Simulation summary

Zr₂CN (space group P4/mmm) by rVV10 (remark: doubtful: it includes the strain energy of another functional's geometry) -> energy of mixing ΔE_mix (reference states: ZrN and ZrC, both in space group Fm-3m) -49.29 meV/atom
ZrTiO₄ (space group P2/c), (001) facet, 10.2 Å thick by PBEsol -> average distance from each atom to its closest neighbor 1.929 angstrom, film thickness (nucleus to nucleus) 8.616 angstrom, minimum nearest-neighbour distance 1.796 angstrom
zinc blende BP by PBE -> calculated Eg (direct) 3.399 eV [measured: BP (F-43m): smallest direct gap 4.25 eV (film, photo- and electroreflectance)]
Ca₂NBr (space group R-3m), neutral Brᵢ, (0001) biaxial strain ε = +2.25% (indexed on the ordered crystal's axes), 28 atoms per cell, elemental reference states by SevenNet-0 (machine-learned potential) -> E_form 1.91 eV
C54-TiSi₂, (001) facet, 4.3 Å thick by LDA -> work function Φ 4.21 eV [measured: TiSi2 (Fddd): work function 3.95 eV]
MoSSe (space group P-6m2), Fe_Mo (next to 6 Se), sublattice concentration 1/8 by vdW-DF-cx (remark: doubtful: it includes the strain energy of another functional's geometry) -> substitution energy E_sub 2.31 eV
InAl₂P₂As (space group P3m1), (11-20) facet, 4.0 Å thick by PBE0@PBE -> ionisation energy 6.49 eV
WMo6 (space group C2/m), (110) surface, 4.3 Å film by PBEsol -> density of states N(E) averaged over approximately EF ± 0.2 eV 1.216 states/eV per atom